Calculated properties

Compound	Symmetry	Case	observed	Method	Remark	Result
neodymium hexaboride	#221	-	ordered moment 1.74 μB (for Nd, roughly)	PBE	-	DOS at the Fermi level 0.879 states/eV per atom; spin polarization near the Fermi level 91.56 %; largest local magnetic moment (spin contribution) 3.299 μB
Cd3SeTe2	#156	-	-	PET-OMAD-S (machine-learned potential)	-	average volume per atom 32.1 Å3/atom
H2NiO2	#164	-	volume 7.80 Å³/atom (293 K, diffraction)	vdW-DF-C09	-	average volume per atom 7.2 Å3/atom
C5Nb3Ta2	#166	under biaxial strain of +1% in the (0001) plane	-	PBE	-	average volume per atom 11.4 Å3/atom
GaAlP2	Pmn21	-	-	PBEsol	-	vt (polycrystal) 3.840 km/s; θD^el 466.1 K
CoO2Zn	#156	under biaxial strain of -3% in the (0001) plane	-	LDA	not the ground state	mean Fermi velocity ⟨vF⟩ 1.374 10⁵ m/s; spin polarization near the Fermi level -43.50 %; largest local magnetic moment (spin contribution) 2.183 μB; direction-averaged in-plane stress σip (positive for tension) -6.019 GPa
alpha-lithium aluminium oxide	-	under biaxial strain of +2.4% in the (0001) plane, other dimensions fixed	-	PBEsol	-	static εr 13.3
Ge4Sn	#12	-	-	LDA	-	average volume per atom 23.9 Å3/atom
AlAs3Ga2	#115	under biaxial strain of +4.5% in the (110) plane	-	PBEsol	-	lattice parameter a 4.029 Å; cell length c 17.80 Å; crystallographic density Dx 4.513 g/cm^3; mean nearest-neighbour (NN) spacing 2.501 Å; minimum first-shell distance around Al 2.498 Å; first-shell Al bond distance (max.) 2.499 Å
Al2S3	R-3c	+2% biaxial strain in the (0001) plane	-	PBE	without LO-TO splitting	top zone-centre optical mode 381 cm-1
HgMgSe2	#6	under biaxial strain of +0.5% in the (001) plane	-	PBEsol	-	electron effective mass m* 0.07 m_e
SnSSe	-	sheet, +2.4% biaxial strain in its plane	-	PBEsol	doubtful	E_vac − E_VBM 6.27 eV
Ge3SSeTe	#44	-	-	PET-OMat-S (machine-learned potential)	-	average volume per atom 24.5 Å3/atom
Cd5La2Mg3	#38	-	-	PBEsol	-	enthalpy of formation -0.18 eV per atom
CoNiGeSi	P21/m	+1% biaxial strain in the (010) plane	-	MACE-MPA-0 (machine-learned potential)	-	energy relative to the unstrained structure 0.995 meV atom⁻¹; direction-averaged in-plane stress σip (positive for tension) 1.236 GPa
magnesium telluride	#216	-	-	r2SCAN	-	ε∞ (isotropic average) 4.956; n_avg (long-wavelength limit, mean over directions) 2.226; ne − no 0.000
Na8O6V	#1	-	-	r2SCAN	-	net spin moment 0.07 μB per atom
Cu4GaAsO8	I-4m2	-	-	PBEsol	-	crystallographic density Dx 5.694 g/cm^3; mean nearest-neighbour (NN) spacing 1.826 Å; lattice parameter a 5.570 Å; cell length c 9.903 Å; avg. NN distance at the As site (4 neighbors) 1.730 Å
MnZn3	#221	-	volume 14.38 Å³/atom (diffraction)	LDA	not the ground state	average volume per atom 12.6 Å3/atom
RbAgI2	P-3m1	-	-	r2SCAN	without LO-TO splitting	top zone-centre optical mode 97 cm-1
GeSi	#44	-	-	Tersoff (force field)	-	average volume per atom 21.3 Å3/atom
Al2CoTi	#225	-	-	PBE	-	density of states within about 0.2 eV of the Fermi energy 0.953 states/eV per atom; mean Fermi velocity ⟨vF⟩ 1.993 10⁵ m/s; spin polarization near the Fermi level 71.76 %; largest local magnetic moment (spin contribution) 0.671 μB
CdIn2GeO6	P-6m2	-	-	PBE+D3(BJ)	-	density of states within about 0.2 eV of the Fermi energy 0.088 states/eV per atom
Cd4SSe3	P3m1	-	-	r²SCANh	-	calculated lowest direct band-gap energy E_dir 1.694 eV